compound & symmetry & case & observed & theory & remark & result \\
\hline
Sn$_{5}$CuNi$_{4}$ & No. 83 & - & - & TPSS & - & calculated bandgap 0.00 eV \\
Zr$_{2}$SrBaO$_{6}$ & No. 44 & P = 4 GPa & - & DFT (r2SCAN) & - & cell volume per atom 14.1 Å³ per atom \\
NiO & Fm-3m & - & Poisson's ratio 0.28 (single crystal, 298 K), longitudinal speed of sound 6.6 km/s (293 K), transverse speed of sound 3.65 km/s (298 K), Debye temperature 578 K (NaCl structure, from elastic constants, from measured elastic constants) & PBE+U & not the ground state & Poisson's ratio (Voigt–Reuss–Hill average) 0.272; speed of sound (longitudinal, polycrystalline) 6.950 km s⁻¹; polycrystalline shear wave velocity 3.889 km s⁻¹; Debye characteristic temperature from elastic data 606.6 K \\
CuPt-ordered GaInSb$_{2}$ & - & - & - & optB86b-vdW & - & cell volume per atom 32.4 Å³ per atom \\